Computed values

* Hg$_{3}$Pb$_{2}$Rb$_{2}$S$_{8}$ (space group P$\bar{1}$, no. 2): DFT (PBEsol) atomic volume 28.3 Å3/atom
* N$_{2}$OZr$_{2}$ (space group I4/mmm, no. 139), +3% equibiaxial strain in (100): SCAN+rVV10 atomic volume 18.0 Å3/atom
* Ge$_{5}$Se$_{5}$SnTe (space group P2/m, no. 10), at 3 GPa: r2SCAN meta-GGA atomic volume 22.7 Å3/atom
* NiRh$_{3}$ (space group R$\bar{3}$m, no. 166): DFT-LDA atomic volume 12.6 Å3/atom
* Nb4W2Si3Ge (space group Imma): DFT (PBEsol) atomic volume 15.3 Å3/atom
* lithium monoboride (space group P6$_{3}$/mmc, no. 194): DFT-LDA atomic volume 10.3 Å3/atom
* YNbGe (space group I4/mmm): DFT (PBEsol) atomic volume 20.4 Å3/atom
* Au$_{2}$Nb$_{3}$ (space group I4/mmm, no. 139), under uniaxial strain of -3% in the [001] direction: DFT (PBEsol) atomic volume 17.1 Å3/atom [experiment: unstrained Au2Nb3 (I4/mmm): volume = 17.34 Å³/atom (diffraction)]
* Au$_{2}$CdSe$_{3}$SiTe (space group Cm, no. 8), at 0.5 GPa: SevenNet-l3i5 (machine-learned potential) atomic volume 27.6 Å3/atom
* C$_{3}$HfNb$_{2}$W (space group R3m, no. 160), at 6 GPa: r2SCAN meta-GGA atomic volume 12.2 Å3/atom
* C$_{14}$H$_{14}$B$_{2}$N$_{2}$O$_{12}$Pt (space group P$\bar{1}$, no. 2), at 1.5 GPa: rVV10 atomic volume 9.2 Å3/atom [experiment: C14H14B2N2O12Pt (P-1) at ambient pressure: volume = 9.90 Å³/atom (173 K, diffraction)]
* Nb2Cr3 (space group I4/mmm): DFT (PBEsol) atomic volume 13.7 Å3/atom
* Co$_{13}$Rh$_{3}$ (space group Cmm2, no. 35): MACE-MPA-0 (machine-learned potential) atomic volume 11.7 Å3/atom
* NbSe$_{4}$Zr (space group P2/m, no. 10): GFN1-xTB (tight binding) (remark: doubtful: it relaxed to a cell whose proportions differ from the given one's by over 8%) atomic volume 20.7 Å3/atom
* GeSi$_{3}$Sn (space group C2/m, no. 12): SOGGA11 atomic volume 23.0 Å3/atom
* Nb3SnTe6 (space group P6322): r2SCAN meta-GGA atomic volume 29.5 Å3/atom